Simulation summary

formula & symmetry & system & theory & remark & result & experiment \\
\hline
C$_{28}$H$_{22}$O$_{2}$S$_{4}$ & P2$_{1}$/c, no. 14 & pressurized to 1 GPa & DFT-LDA & - & hole conductivity effective mass (directional harmonic mean) 1.350 m₀ & - \\
ScSH & P-6m2, no. 187 & - & TM & - & volume 12.3 Å³ per atom & - \\
Co$_{2}$Ca$_{2}$N$_{3}$ & C2/m, no. 12 & pressurized to 15 GPa & PET-OMat-S (machine-learned potential) & - & volume 11.4 Å³ per atom & - \\
TaCaBa$_{2}$O$_{6}$ & C2/m, no. 12 & biaxially strained by -1% in the (001) plane & DFT (r2SCAN) & - & D(E) averaged from about 0.2 eV below to about 0.2 eV above E$_{F}$ 0.946 states/eV per atom; total energy per atom referenced to zero strain 1.863 meV atom⁻¹; mean in-plane stress (negative in compression) -1.734 GPa & - \\
C$_{10}$H$_{8}$N$_{2}$S$_{2}$ & P2$_{1}$/c, no. 14 & pressurized to 4 GPa & rVV10 & - & volume 9.0 Å³ per atom & C10H8N2S2 (P21/c) at ambient pressure: volume 10.94 Å³/atom (153 K, diffraction) \\
PbMnSr & P4/nmm, no. 129 & - & SevenNet-0 (machine-learned potential) & not the ground state & volume 29.4 Å³ per atom & - \\
xenon & P6$_{3}$/mmc, no. 194 & - & SG4 & - & hole conductivity effective mass (directional harmonic mean) 2.347 m₀ & - \\
Ru$_{3}$Cr & Pm-3m, no. 221 & uniaxial strain ε = +1.6% along [001] & LAK & - & D(E) averaged from about 0.2 eV below to about 0.2 eV above E$_{F}$ 1.057 states/eV per atom; Fermi-surface average of v$_{F}$ 4.443 10⁵ m/s; total energy per atom referenced to zero strain 2.602 meV atom⁻¹; uniaxial normal stress (compression negative) 3.950 GPa & - \\
PtPdSi & F-43m & - & vdW-DF3-opt1 & doubtful: it includes the strain energy of another functional's geometry & enthalpy of formation -0.66 eV per atom & - \\
HfTi$_{2}$PbO$_{6}$ & Fm-3m, no. 225 & pressurized to 8 GPa & LAK & - & calculated VBM–CBM gap 0.00 eV & - \\
Pb3CdS4 & P-43m & - & r²SCAN+rVV10 & - & absorption edge at α = 10 μm⁻¹ 2.272 eV; power reflection coefficient at 589 nm 26.68 %; n(589 nm) 3.100; 589 nm extinction coefficient 0.318; n(193 nm) 1.247; 193 nm extinction coefficient 1.817 & - \\
ordered SnS$_{1.5}$Se$_{0.5}$ & C2/m, no. 12 & - & DD-RSH-CAM & - & calculated VBM–CBM gap 1.97 eV & - \\
TaCsI$_{3}$ & P6$_{3}$/mmc, no. 194 & - & DFT (r2SCAN) & - & volume 39.0 Å³ per atom & - \\
Ir$_{2}$FeAg & Fm-3m, no. 225 & - & PET-OMat-S (machine-learned potential) & - & enthalpy of formation 0.42 eV per atom & - \\
InPtLaO$_{6}$ & P312, no. 149 & in the LaPtAlO$_{6}$ lattice & MS2 & - & D(E) averaged from about 0.2 eV below to about 0.2 eV above E$_{F}$ 0.840 states/eV per atom & - \\
Ba2Pt2Pd2Sb3 & I-4m2 & - & DFT (r2SCAN) & - & volume 25.6 Å³ per atom & - \\